Calculated properties

Q: What does Boltzmann equation in r²SCAN give for petedunnite (CaZnSi₂O₆)?
A: The Wigner coherence term as a fraction of the total lattice thermal conductivity at room temperature (r2SCAN, Boltzmann transport) is 11.38 %, the lattice thermal conductivity anisotropy ratio κ_max/κ_min at room temperature (BTE, r2SCAN) is 2.05, the minimum principal component of κ_ph(300 K) from the BTE at the r²SCAN level is 3.79 W/m·K, the r2SCAN average phonon linewidth-to-frequency ratio at room temperature is 2.0 % and the κ_l,avg at room temperature (r²SCAN) is 5.25 W/m·K.

Task: estimate the HSE06 with spin-orbit coupling where it matters, over all directions result for TlMoO₂(PO₄) [Fddd].
Answer: m_e* 3.59 m₀

Task: estimate the r²SCAN+rVV10 result for a (101̄1)-oriented Ga₃Te surface [R3̄m].
Answer: electron work function 4.39 eV

Task: estimate the r²SCAN+rVV10 result for a (131)-oriented Ba₅YO₆ surface [C2/m].
Answer: electron work function 2.74 eV

Q: What does r²SCAN+rVV10 give for ZnBe₃Te₄ [I4̄2m]?
A: The cell volume per atom is 23.7 A^3/atom.

Task: estimate the r2SCAN result for Nb2CAs MAX phase [P63/mmc].
Answer: cell volume per atom 14.4 A^3/atom

Q: What does PBEsol give for MgCoZn [Imma]?
A: The mean spin polarization of the phonon-limited electrical conductivity is 57 %, the maximum spin polarization of the phonon-limited current over all directions is 61 %, the magnitude of the average transport spin polarization (electron–phonon scattering only) is 57 % and the phonon-limited resistivity along the most conductive direction at room temperature is 8.16 uOhm cm.

Task: estimate the PBEsol result for TiVC2 [R-3m].
Answer: bulk modulus 299 GPa

Task: estimate the r2SCAN result for ScCo2Si2 [I4/mmm].
Answer: crystal density 5.43 g cm⁻³, decomposition energy (negative if stable) -58 meV atom⁻¹, cohesive energy E_c 5.27 eV per atom and density of states at the Fermi energy 0.42 per eV per atom

Q: What does r2SCAN give for a (112)-oriented Na₃HgF₇ surface [P1] (remark: may be polar)?
A: The surface energy is 0.24 J/m^2.

Q: What does Boltzmann equation in r²SCAN give for Zn₂SnSiAs₄ [I4̄]?
A: The Wigner coherence term as a fraction of the total lattice thermal conductivity at room temperature (r2SCAN, Boltzmann transport) is 0.59 %, the lattice thermal conductivity anisotropy ratio κ_max/κ_min at room temperature (BTE, r2SCAN) is 1.03, the minimum principal component of κ_ph(300 K) from the BTE at the r²SCAN level is 14.70 W/m·K, the average frequency-normalised phonon linewidth at room temperature (Boltzmann transport, r2SCAN) is 0.63 % and the direction-averaged lattice contribution to the thermal conductivity at room temperature from Boltzmann transport theory at the r2SCAN level is 15.00 W/m·K.

Task: estimate the r2SCAN result for gallium oxide (Ga₂O₃) [Cmc2₁].
Answer: modulus of rigidity 33 GPa and elastic modulus 85 GPa
Experimentally, Ga2O3 (C2/m) has a shear modulus of 79.9 GPa (single crystal, resonant ultrasound spectroscopy) and a Young's modulus of 209.3 GPa (single crystal, resonant ultrasound spectroscopy).

Task: estimate the r2SCAN result for LaScS₃ [Pnma].
Answer: cell volume per atom 22.9 A^3/atom

Q: What does r2SCAN give for SrSiO3 [Pm-3m]?
A: The magnetic moment per atom is 0.00 μB per atom.

Task: estimate the r²SCAN+rVV10 result for SrCuN [Pnma].
Answer: modulus of rigidity 38 GPa and elastic modulus 97 GPa

Q: What does r²SCAN, of the electrons alone, at long wavelengths give for magnesium cyanamide (MgCN₂) [R3̄m]?
A: The optical index n is 1.795 and the refractive index anisotropy (Δn) is 0.508.

Task: estimate the HSE06 result for Ag2TiO3 [C2/c].
Answer: calculated minimum direct band gap 2.70 eV

Task: estimate the AMSET without the carriers' screening of phonons (r²SCAN's bands fitted to HSE06's, with spin-orbit coupling) result for Ag₂CdSiS₄ [Pc] (temperature: 600, bands: hse06, carriers: electrons, doping: 19).
Answer: n-type Seebeck coefficient S (10¹⁹ cm⁻³, 600 K, AMSET) -209 uV/K, (S²σ)_max (n-type, T = 600 K, AMSET) 3.7 μW/(cm K²), AMSET power factor at 600 K and optimal electron doping along the most favourable axis 4.0 μW/(cm K²), n-type power factor anisotropy at 600 K (AMSET, best-axis peak over worst-axis value at the same doping) 1.1 and peak dimensionless figure of merit for electron carriers at 600 K with an assumed phonon thermal conductivity κ_ph 0.19

Q: What does r²SCAN+rVV10 give for ZrW2O8 [C2/m]?
A: The formation energy from the elements is -2.68 eV per atom.

Task: estimate the r²SCAN+rVV10 result for Li₂CuSn₂ [I4₁/amd].
Answer: modulus of rigidity 34 GPa and elastic modulus 84 GPa

Q: What does G0W0@HSE06 with spin-orbit coupling give for Mg2RuSn [F-43m] (start: HSE06)?
A: The G₀W₀ margin of the topological class is 0.11 eV and the signed inversion gap at the G0W0 level (negative when bands are inverted) is 0.11 eV.

Q: What does DD-r²SCANH with spin-orbit coupling give for BaSc₂Se₄ [Fd3̄m]?
A: The calculated electronic band gap is 2.78 eV.

Q: What does strained cells' stresses (r²SCAN) give for Y₂BeO₄ [Pnma]?
A: The longitudinal elastic modulus (AMSET input) is 204 GPa.

Q: What does HSE06 give for monoclinic Cu2SiS3 [Cc]?
A: The highest principal lattice thermal conductivity at room temperature from the Peierls–Boltzmann equation with the HSE06 hybrid functional is 3.31 W/m·K.